Simulation summary

According to PBEsol, MoTa in Cmmm has a cell length a of 3.195 angstrom, a lattice parameter b of 4.602 angstrom, a c of 4.436 angstrom, a crystallographic density Dx of 14.10 g/cm³, a mean nearest-neighbor separation of 2.734 angstrom and a minimum interatomic distance of 2.734 angstrom.

According to r2SCAN, Se substituting for Br in RbPb2PBr2 in P-6m2 (12.5% Se) has a cell length a of 4.257 angstrom, a c of 12.44 angstrom, a mean distance between the dopant and its 6 nearest neighbours of 3.250 angstrom and an atomic volume change ΔΩ/Ω0 of -0.362 %.

At the PBEsol level, TiZrHfN3 in P3m1 shows a cell length a of 3.137 angstrom and a c of 7.640 angstrom.

At the r2SCAN level, an antimony substitutional on germanium (site 6 of 11) in Ge11Si3 in P1 (site fraction 1/22) shows a cell length a of 4.022 angstrom, a lattice parameter b of 6.956 angstrom, a c of 11.96 angstrom, a mean distance between the dopant and its 4 nearest neighbours of 2.643 angstrom and an atomic volume change ΔΩ/Ω0 of 2.799 %.

At the PBEsol level, AlIn4P3Sb2 in R3m shows a cell length a of 4.284 angstrom, a c of 52.53 angstrom, a crystallographic density Dx of 4.910 g/cm³, a mean nearest-neighbor separation of 2.546 angstrom and a minimum interatomic distance of 2.364 angstrom.

At the PBE level, a barium substitutional on cesium in tetragonal caesium superoxide (site fraction 1/8) shows a cell length a of 4.378 angstrom, a c of 7.244 angstrom, a mean distance between the dopant and its 10 nearest neighbours of 2.830 angstrom and an atomic volume change ΔΩ/Ω0 of -5.164 %.

At the r2SCAN level, W substituting for Mo in Mo2GaC MAX phase in P63/mmc (6.25% W) shows a cell length a of 3.062 angstrom, a c of 13.08 angstrom, a mean distance between the dopant and its 3 nearest neighbours of 2.104 angstrom and an atomic volume change ΔΩ/Ω0 of -0.019 %.

According to rev-vdW-DF2, a silver substitutional on germanium in GST-124 in R3m (site fraction 1/4) has a cell length a of 4.265 angstrom, a c of 40.85 angstrom, a mean distance between the dopant and its 3 nearest neighbours of 2.851 angstrom and an atomic volume change ΔΩ/Ω0 of -1.629 %.

At the PBE level, hafnium zirconate in Pmmn shows a cell length a of 3.605 angstrom, a lattice parameter b of 3.606 angstrom and a c of 10.51 angstrom.

According to r2SCAN, SnHf2SiO8 in I-4m2 has a cell length a of 6.679 angstrom and a c of 6.377 angstrom.

At the r2SCAN level, a tungsten substitutional on molybdenum (site 2 of 2) in molybdenum mononitride in P6_3/mmc (dopant: W, 25%) shows a cell length a of 2.846 angstrom, a c of 11.47 angstrom, a mean distance between the dopant and its 6 nearest neighbours of 2.215 angstrom and an atomic volume change ΔΩ/Ω0 of 0.305 %.

At the PBEsol level, YInAlGaO6 in R3 shows a cell length a of 5.316 angstrom, a c of 13.69 angstrom, a crystallographic density Dx of 5.894 g/cm³, a mean nearest-neighbor separation of 1.988 angstrom, an average nearest-neighbor distance around Ga (CN = 6) of 2.045 angstrom and an average nearest-neighbor distance around Al (CN = 6) of 1.951 angstrom.

At the PBE level, zinc metatitanate in Pna2_1 shows a cell length a of 5.347 angstrom, a lattice parameter b of 5.088 angstrom and a c of 7.673 angstrom.

At the PBEsol level, Fe2SeTe in P-6m2 shows a cell length a of 3.886 angstrom, a c of 4.944 angstrom, a crystallographic density Dx of 8.171 g/cm³, a mean nearest-neighbor separation of 2.464 angstrom and a minimum interatomic distance of 2.366 angstrom.

According to r2SCAN, Sb substituting for Sn in SnSiO4 in Cmmm (1 in 4) has a cell length a of 6.304 angstrom, a lattice parameter b of 6.459 angstrom, a c of 2.963 angstrom, a mean distance between the dopant and its 6 nearest neighbours of 2.076 angstrom and an atomic volume change ΔΩ/Ω0 of 1.731 %.

In experiments on Ru2BaAs2 (I4/mmm), a = 4.152, c = 12.25 Å (ThCr2Si2-type tetragonal, 300 K, powder XRD). According to r2SCAN, ThCr2Si2-type Ru2BaAs2 has a cell length a of 4.162 angstrom and a c of 12.40 angstrom.